Within DFT (PBE), α-PbO2-type germanium oxide (remark: without LO-TO splitting) is found to have a highest Γ-point phonon frequency of 753 1/cm. In the lab, GeO2 (rutile-type, P42/mnm) shows a highest zone-centre phonon of 873 cm⁻¹ (300 K, micro-Raman spectroscopy).
LiZnNbO₄ (lithium zinc niobate) (#91) (ε_biax = +1% in the (100) plane) was studied in DFT (PBEsol), where its strain energy E_s equals 1.210 meV/atom and its mean in-plane stress (negative in compression) equals 2.108 GPa.
RhCuAl₄ (#97) (uniaxial strain ε = +3.6% along [001]) was studied in DFT (PBEsol), where its mean strain normal to the load axis equals -0.949 %.
SnSiGe₂ (#156) (uniaxial strain ε = +3% along [112̄0]) was studied in DFT (PBE), where its near-Fermi-level density of states (DOS, window half-width ≈ 0.2 eV) equals 0.057 states/eV per atom.
Within DFT (PBEsol), PdP₂ (palladium diphosphide) (#15) (ε_biax = +1% in the (001) plane) is found to have a mean atomic volume of 16.6 Å3/atom.
Within DFT (PBE), TaTe₄ (tantalum tetratelluride) (#124) (biaxially strained by -3.6% in the (001) plane, cell otherwise fixed) is found to have a lowest zone-center optical phonon frequency (negative if imaginary) of -68.88 1/cm.
Within DFT (PBE), SrMgS2 (R-3m) (remark: without LO-TO splitting) is found to have a highest Γ-point phonon frequency of 271 1/cm.
HfSe₂ (hafnium(IV) selenide) (#122) was studied in MACE-MPA-0 (machine-learned potential) (remark: without LO-TO splitting), where its highest Γ-point phonon frequency equals 221 1/cm.
SnC (tin monocarbide) (#186) was studied in PET-OMAD-S (machine-learned potential), where its mean atomic volume equals 15.9 Å3/atom.
Within DFT-LDA, GeSi₅ (#119) is found to have a theoretical minimum direct band gap of 0.473 eV.
wolframite-type nickel tungsten oxide (antiferromagnetic order between adjacent (100) planes) was studied in r2SCAN meta-GGA, where its mass density equals 7.979 g/cm^3 and its average nearest-neighbor distance equals 1.883 Å.
Within PBE+D3, InTe (P63/mmc) (remark: doubtful) is found to have a ⟨v_F⟩ of 7.369 10⁵ m/s and a relative energy (rocksalt phase = 0) of 26.08 meV/atom.
Li₂SbNbO₆ (#83) was studied in DFT (PBE), where its electron effective mass m* equals 0.33 m₀.
zinc-blende SiGe was studied in GW (G₀W₀@PBEsol), where its theoretical minimum direct band gap equals 2.520 eV.
RhCo (#187) was studied in DFT (PBE), where its net spin moment equals 1.24 μB per atom.
LiFe6In3Sb3 (P-6m2) was studied in SevenNet-0 (machine-learned potential) (remark: without LO-TO splitting), where its highest Γ-point phonon frequency equals 283 1/cm.
ZnSiN₂ (zinc silicon nitride) (#160) (ε_biax = +1% in the (0001) plane) was studied in GW (G₀W₀@PBE), where its theoretical band gap E_g equals 1.65 eV.
Within r2SCAN meta-GGA, VMoN₂ (#164) is found to have a lowest zone-center optical phonon frequency (negative if imaginary) of 221.8 1/cm.
Within DFT (PBE), LaCo₃Ga₂ (#191) is found to have a highest spin moment of any atom of 0.710 Bohr magnetons.
Ga₆O (#166) was studied in DFT (PBEsol), where its heat of formation equals -0.32 eV per atom.
A 2D form of HfMoTe₄ (at the lattice parameters of TiMoTe₄) was studied in DFT (PBE), where its theoretical band gap E_g equals 0.00 eV.
GaAlP₂ (#115) was studied in MACE-MPA-0+D3(BJ) (machine-learned potential), where its Voigt–Reuss–Hill shear modulus equals 42.24 GPa, its polycrystalline Young's modulus (Hill) equals 110.0 GPa, its C11 equals 161.2 GPa, its C12 equals 43.06 GPa, its C13 equals 75.24 GPa and its C33 equals 127.7 GPa.
AgIn₂Sn₂ (#107) (ε_biax = -1.5% in the (001) plane) was studied in DFT (PBEsol), where its mean atomic volume equals 23.7 Å3/atom.
HfMnZn (#40) was studied in r2SCAN meta-GGA (remark: doubtful), where its mean atomic volume equals 16.5 Å3/atom.